Calculated properties

Q: What does GGA-PBE give for HfWCo<sub>2</sub>Si<sub>2</sub> (hafnium tungsten cobalt silicide) (#26)?
A: The volume is 13.4 Å³ per atom.

Task: estimate the optB86b-vdW result for Ru<sub>8</sub>Ge<sub>2</sub>BP (#107).
Answer: volume 13.7 Å³ per atom

Task: estimate the PET-MAD-S 1.6 (machine-learned potential) result for cubic perovskite KZnF3 (Pm-3m).
Answer: volume 13.2 Å³ per atom
Experiment gives KZnF3 (Pm-3m) a volume of 13.29 Å³/atom (diffraction).

Q: What does GGA-PBEsol give for HfTiN (hafnium titanium nitride) (#65)?
A: The volume is 13.5 Å³ per atom.